Task: estimate the MEAM (force field) result for 4H-SiC in P63mc (+1.5% biaxial strain in the (0001) plane).
Answer: cell volume per atom 11 Å³ per atom
Measurements on unstrained SiC (R3m) find a volume of 10.33 Å³/atom (diffraction).